We ran PBE+D3(BJ) on tetragonal Au2BrF (I41md) (remark: doubtful) and found that its average high-frequency dielectric constant is 6.693 and its direction-averaged n(0) is 2.587. When rock-salt CaSe (Fm-3m) is calculated with LDA, the average high-frequency dielectric constant is 6.039, the direction-averaged n(0) is 2.457 and the extraordinary minus ordinary refractive index is 0.000. As measured, it has an electronic permittivity of 5.1 (rock-salt) and a refractive index of 2.274 (B1, at 589 nm). We ran PBE on Cs2O (R-3m) (+1.5% uniaxial strain along [1-100]) (remark: doubtful) and found that its average high-frequency dielectric constant is 4.582 and its direction-averaged n(0) is 2.141. When MgZn3O4 (I-42m) (-0.75% biaxial strain in the (001) plane) is calculated with PBE (remark: doubtful), the average high-frequency dielectric constant is 4.332 and the direction-averaged n(0) is 2.081. We ran PBE on rhombohedral YSc3GaN5 (R3m) (remark: doubtful) and found that its average high-frequency dielectric constant is 10.75 and its direction-averaged n(0) is 3.279. We ran r2SCAN on orthorhombic Mg2SnSe3 (Immm) (remark: doubtful) and found that its average high-frequency dielectric constant is 11.22 and its direction-averaged n(0) is 3.350. When InAl2P3 (Pmm2) (-2.4% biaxial strain in the (010) plane) is calculated with PBE (remark: doubtful), the average high-frequency dielectric constant is 8.934 and the direction-averaged n(0) is 2.989. When monoclinic PbSi7C8 (Pm) is calculated with PBEsol (remark: doubtful), the average high-frequency dielectric constant is 8.070 and the direction-averaged n(0) is 2.841. We ran PBE+D3(BJ) on rock-salt caesium chloride and found that its average high-frequency dielectric constant is 2.426, its direction-averaged n(0) is 1.558 and its extraordinary minus ordinary refractive index is 0.000. In the lab, it shows a refractive index of 1.531 (rock-salt, at 656 nm, high-temperature phase). In the lab, CsCl (Pm-3m) shows an electronic permittivity of 2.67 (low temperature). We ran PBE+D3(BJ) on trigonal SnPt2S6 (P-31m) (remark: doubtful) and found that its average high-frequency dielectric constant is 11.04 and its direction-averaged n(0) is 3.323. When CaMgAsI (Pmm2) is calculated with PBEsol (remark: doubtful), the average high-frequency dielectric constant is 5.472 and the direction-averaged n(0) is 2.339. When KAlF4 (I-4m2) (+3% shear strain between [100] and [001]) is calculated with PBE, the average high-frequency dielectric constant is 1.820. We ran PBEsol on cubic KSF and found that its average high-frequency dielectric constant is 1.859, its direction-averaged n(0) is 1.363 and its extraordinary minus ordinary refractive index is 0.000. Experiment gives it a refractive index of 1.34 (at 589 nm). We ran PBEsol on tetragonal perovskite strontium hafnium oxide and found that its average high-frequency dielectric constant is 4.444, its direction-averaged n(0) is 2.108 and its extraordinary minus ordinary refractive index is 0.033. When CsI (Pm-3m) (on the lattice of CsBr) is calculated with PBE+D3(BJ), the average high-frequency dielectric constant is 3.656, the direction-averaged n(0) is 1.912 and the extraordinary minus ordinary refractive index is 0.000. As measured, unstrained CsI (Pm-3m) has an electronic permittivity of 3 (table mostly at 300 K) and a refractive index of 1.8 (at 589 nm). We ran PBE+D3(BJ) on trigonal ordered Mg0.5Zn0.5O (P3m1) (+3.6% biaxial strain in the (0001) plane) and found that its average high-frequency dielectric constant is 3.893 and its direction-averaged n(0) is 1.973. We ran PBEsol on tetragonal B2Te5 (I4/m) (remark: doubtful) and found that its average high-frequency dielectric constant is 18.07 and its direction-averaged n(0) is 4.250. We ran PBEsol on cubic PbSrTi2O6 (Fm-3m) and found that its average high-frequency dielectric constant is 7.492, its direction-averaged n(0) is 2.737 and its extraordinary minus ordinary refractive index is 0.000. When Pb0.5Sr0.5TiO3 (alloy) is measured, the refractive index is 2.27 (film, at 532 nm). We ran PBE on beta-trigermanium tetranitride (P63/m) (+3% biaxial strain in the (0001) plane) (remark: doubtful) and found that its average high-frequency dielectric constant is 5.612 and its direction-averaged n(0) is 2.369. When unstrained Ge3N4 (Fd-3m) is measured, the refractive index is 2.4 (Brillouin scattering combined with laser ultrasonics). We ran PBE+D3(BJ) on wurtzite boron nitride (-3% uniaxial strain along [11-20]) and found that its average high-frequency dielectric constant is 4.594. Experimentally, unstrained BN (cubic, F-43m) has an electronic permittivity of 4.5 (300 K). We ran PBE+D3(BJ) on monoclinic ZrPtS4 (P2/m) (remark: doubtful) and found that its average high-frequency dielectric constant is 13.85 and its direction-averaged n(0) is 3.722. When rhombohedral BiSbSTe2 (R3m) (-1% biaxial strain in the (0001) plane) is calculated with PBE+D3(BJ) (remark: doubtful), the average high-frequency dielectric constant is 32.81 and the direction-averaged n(0) is 5.728. We ran PBEsol on trigonal ordered Al0.5Ga0.5As (P3m1) (remark: doubtful) and found that its average high-frequency dielectric constant is 11.76 and its direction-averaged n(0) is 3.429. When rock-salt NaF (Fm-3m) is calculated with PBE, the average high-frequency dielectric constant is 1.864, the direction-averaged n(0) is 1.365 and the extraordinary minus ordinary refractive index is 0.000. Measurements on it find an electronic permittivity of 1.74 and a refractive index of 1.328 (at 486 nm).